DFT results

LaCu2 [P6/mmm], (11-20) surface, 8.6 Å film; DFT-PBE; work function φ 3.00 eV
Pt3TeSe5 [No. 156], antimony substitutional on selenium (site 3 of 5), 1/20 substitution; PBE+D3(BJ); electronic DOS in a window of about ±0.4 eV centered on the Fermi energy 0.312 states/eV per atom
kawazulite (Bi2SeTe2), nanosheet, thickness of 3 layers; MACE-MPA-0+D3(BJ) (machine-learned potential); cleavage energy 0.44 J/m2
SnGe5C6 [No. 8]; DFT-HSE06; theoretical band gap 2.17 eV
W2Se3Te [No. 31], nanosheet, layer count 1; PET-OMAD-S (machine-learned potential) (remark: doubtful: it includes the strain energy of another functional's geometry); enthalpy of formation -0.43 eV atom⁻¹
ReSTe [P63mc], sheet, 1 layer; MS2 (remark: doubtful); work function φ 3.87 eV
alpha-quartz GeO2 [P3121], Br substituting for O, 1 in 18; BLYP (remark: doubtful: it includes the strain energy of another functional's geometry); substitution energy 3.65 eV
TaNbAsP [No. 44], (010) surface, d_slab = 6.8 Å; vdW-DF-cx (remark: doubtful: it includes the strain energy of another functional's geometry); surface energy per unit area 2.80 J/m2
MgZnCdO3 [No. 8]; mBJ; hole effective mass (harmonic mean over directions) 1.258 m₀
AuIn4 [No. 12]; DFT-PBEsol; cell volume per atom 24.0 Å³/atom
L12 Fe3Ga, (111) surface, d_slab = 8.3 Å; DFT-PBE (remark: doubtful: it includes the strain energy of another functional's geometry); surface energy per unit area 1.83 J/m2
Ru4Ge3C [No. 146], neutral vacancy on the ruthenium sublattice (site 2 of 2), cell size N_atoms = 32; DFT-PBE; max. displacement of host atoms 0.420 Å
Pt3SSe5 [No. 157], nanosheet, thickness of 2 layers; PBE+D3(BJ) (remark: doubtful); ionization potential (IP) 5.04 eV
Al2AsP [No. 123]; GFN1-xTB (tight binding); elastic-constant Debye temperature T_D 413.6 K
boron nitride [No. 187], nanosheet, thickness of 2 layers; PBE0@PBE (remark: doubtful); CBM depth below vacuum 0.66 eV [observed: BN (cubic, F-43m): electron affinity -0.3 eV]
NaCl-type scandium monocarbide, (001) surface, d_slab = 13.9 Å; rVV10; electronic DOS in a window of about ±0.2 eV centered on the Fermi energy 0.807 states/eV per atom
hafnium dioxide, thin (100)-oriented layer, film thickness ~10 Å; HSE06@PBE; theoretical band gap 5.98 eV
HgCd3S2Se2 [No. 156], gallium substitutional on cadmium (next to 4 Se), 1/12 substitution; DFT-PBEsol; theoretical energy gap between occupied and unoccupied states 0.000 eV
MoRu7 [No. 35], neutral vacancy on the molybdenum sublattice, cell size N_atoms = 32; DFT-PBEsol; electronic DOS in a window of about ±0.4 eV centered on the Fermi energy 0.886 states/eV per atom
GaAl2Sb3 [No. 156], neutral vacancy on the gallium sublattice, relative to the pure elements, supercell of 24 atoms; DFT-PBEsol (remark: doubtful); energy of formation 2.12 eV
Cd2SSe [No. 6], neutral vacancy on the cadmium sublattice (site 2 of 8), cell size N_atoms = 32; DFT-PBE; mean outward NN displacement Δr around the defect 0.007 Å; max. displacement of host atoms 0.098 Å
In3Al2P5 [No. 160], (11-20) surface, d_slab = 6.1 Å; AM05; CBM depth below vacuum 4.61 eV
LiNbO3-type lithium metatantalate, (11-20) surface, d_slab = 10.4 Å; HSE06@PBE; theoretical band gap 5.32 eV [observed: bulk LiTaO3 (R3c): band gap 4.53 eV (powder, diffuse reflectance)]
In4GaP5 [R3m], (11-20) surface, 6.1 Å film; DFT-r2SCAN; ionization potential (IP) 5.47 eV